Calculated properties

Q: What does PBE0 give for CeWO4Cl (#7)?
A: The magnetic moment is 0.14 μ_B/atom.

Task: estimate the r2SCAN+rVV10 result for alpha-GeS.
Answer: cohesion energy 3.85 eV/atom
In experiments on GeS (Pnma), the cohesive energy is 715 kJ/mol, or 3.71 eV per atom (heats of formation).

Task: estimate the revPBE result for CsCl-type CsI (#221).
Answer: elastic stiffness c33 17.5 GPa, elastic stiffness c44 1.7 GPa and elastic stiffness c66 1.7 GPa
As measured, it has a C44 of 6.4 GPa (CsCl structure, 298 K, adiabatic).

Q: What does MS2 give for Sc3CrO6 (#148)?
A: The spin moment of chromium is 2.40 Bohr magnetons.

Task: estimate the RPBE result for Ba2GaSe4 (#14).
Answer: theoretical band-gap energy 1.27 eV
In experiments on it, the band gap is 1.63 eV (UV/vis/NIR diffuse reflectance).

Task: estimate the BLYP result for α-Na3AlF6.
Answer: a-axis lattice constant 5.502 Å, unit-cell parameter b 5.703 Å, c-axis length 9.652 Å and interaxial angle β 124.56 degrees
In the lab, it shows a = 5.392, b = 5.601, c = 7.756 Å (monoclinic alpha phase, powder, 5 K, P21/n setting, neutron diffraction, on the paper's own axes).

Task: estimate the PBE result for R-phase BiFeO3.
Answer: elastic stiffness c33 124 GPa, elastic stiffness c44 25.8 GPa and elastic stiffness c66 41.9 GPa
Experimentally, BiFeO3 (R3c) has a C44 of 40 GPa (by acoustic pump-probe spectroscopy, on a single crystal).

Q: What does PBE give for AuBe5-type ZrNi5 (#216)?
A: The formation energy from the elements is -0.33 eV/atom.
Experiment gives it a formation enthalpy of -209.9 kJ/mol (powder, calorimetry).

Q: What does B3LYP give for alpha-Al2O3 (#167) (structure from r2SCAN relaxation)?
A: The theoretical band-gap energy is 8.60 eV.
As measured, it has a band gap of 8.7 eV (hR10, ceramic, >99% purity).

Task: estimate the r2SCAN+D3 result for delafossite LaCuO2 (R-3m) (remark: without LO-TO splitting).
Answer: highest Γ-point phonon frequency 658 cm⁻¹
Experiment gives it a highest zone-centre phonon of 652 cm⁻¹ (3-layer polytype, powder, Raman).

Task: estimate the RPBE result for InVO4 (Cmcm).
Answer: bulk modulus B 74 GPa
Measurements on it find a bulk modulus of 69 GPa (CrVO4-type).

Q: What does PBE0 give for layered perovskite Sr2RuO4 (#139)?
A: The volume per atom is 13.6 A^3/atom.
In the lab, it shows a volume of 13.60 Å³/atom (diffraction).

Task: estimate the HSE06 result for monoclinic CuF2.
Answer: theoretical minimum direct band gap 4.90 eV

Task: estimate the PBE result for Ba3ThSe7 (#44).
Answer: theoretical minimum direct band gap 0.91 eV

Q: What does vdW-DF2 give for orthorhombic PtSi (Pnma)?
A: The volume per atom is 17.2 A^3/atom.
Experimentally, it has a volume of 14.95 Å³/atom (diffraction).

Task: estimate the r2SCAN0 result for beta-CdTeO3 (structure from r2SCAN relaxation).
Answer: theoretical minimum direct band gap 4.93 eV